formula & symmetry & case & theory & calculated energy gap [eV] & experiment \\
\hline
HfZr5S2Se10 & P1 & - & GW (G0W0@r2SCAN) & 1.24 & - \\
Hf2SSe3 & P2/m & 2D sheet, 1-layer & HSE06+D3 & 1.34 & bulk Hf2SSe3 (alloy, P-3m1): band gap = 1.35 eV (300 K, optical absorption edge) \\
Ca2NH & Fd-3m & - & HSE & 2.46 & - \\
CdHg2Se3 (cadmium mercury selenide) & Cc & - & DFT-LDA & 0.00 & - \\
(100) BaNa2SiSe4 surface & I-42m & 11.1 Å slab & HSE12s & 3.09 & - \\
Zr4Cu3AuAlGa3 & R3m & - & HSE & 0.00 & - \\
LaPd4Sn2 intermetallic & I4/mcm & - & HSE & 0.00 & - \\
(001) Ti6CO2 surface & Pnnm & 17.8 Å slab & HISS & 0.00 & - \\
Sn2MnTe4 (tin manganese telluride) & C2/m & (100) slab, 13.5 Å slab & HSE12 & 0.00 & - \\
Y3Mn4Sn4 intermetallic & Immm & - & HSEsol & 0.00 & - \\
InGeTe3 & R-3 & 2D sheet, 1-layer & TM & 1.16 & - \\
Cu8Al intermetallic & I4/mmm & (100) slab, 7.6 Å slab & GGA-PBEsol & 0.00 & - \\
InPd4Sb3 (indium palladium antimonide) & - & (010) slab, ~11 Å thick, indexed on the ordered crystal's axes, outermost Sb replaced by P & mBEEF & 0.00 & - \\
SrSnS3 & R-3 & (11-20) surface, 10.2 Å film & HSEsol & 1.90 & - \\
(010) HgCd2Se2Te surface & Imm2 & 11.1 Å slab & HSE & 1.49 & - \\
Hf2Pt3 intermetallic & I4/mmm & (001) slab, 14.6 Å slab & HSE & 0.00 & - \\
BiAs3Se6 & P21/m & - & HSE & 1.01 & - \\
Au4CuGa & - & (010) film, about 11 Å thick ({001} on the underlying tetragonal axes), with Ag for the outermost Au & HSEsol & 0.00 & - \\
Sr4PSbI2 & P2/m & - & HSE & 1.75 & - \\
HfZrMoO6 (hafnium zirconium molybdenum oxide) & P1 & - & r²SCAN & 0.00 & - \\
SrMnRhGe2 & - & (100) film, about 8 Å thick & HSE & 0.00 & - \\
MgMo4Ir5 intermetallic & P4/mmm & (110) slab, 3.9 Å slab & GGA-PBEsol & 0.00 & - \\
CaY2Te3 (calcium yttrium telluride) & P-3m1 & (11-20) slab, 8.7 Å slab & r²SCAN & 0.00 & - \\
YSr2SbO6 & P21/c & - & HISS+SOC & 6.88 & - \\
Hf2S3 (hafnium sulfide) & C2/m & (010) slab, 21.2 Å slab & HSE03 & 0.00 & - \\
Sc5In2Al intermetallic & I4/mmm & (100) slab, 6.7 Å slab & HISS & 0.00 & - \\
(100) TaGeSb surface & P4/nmm & 5.6 Å slab & HISS+SOC & 0.00 & - \\
LaCuIn2 & Cmcm & (110) surface, 8.3 Å film & HSE & 0.00 & - \\
Pt2Ni intermetallic & I41/amd & - & PBEsol+DMFT & 0.00 & - \\
(001) cubic calcium hexafluorozirconate surface & Fm-3m & 12.8 Å slab & HISS & 10.01 & - \\
SrMgSn intermetallic & Pnma & (001) slab, 17.5 Å slab & HSE & 0.34 & - \\
Sr5MgIn4 intermetallic & - & (110) slab, roughly 9 Å in thickness, outermost In sites occupied by Al & r²SCAN & 0.00 & - \\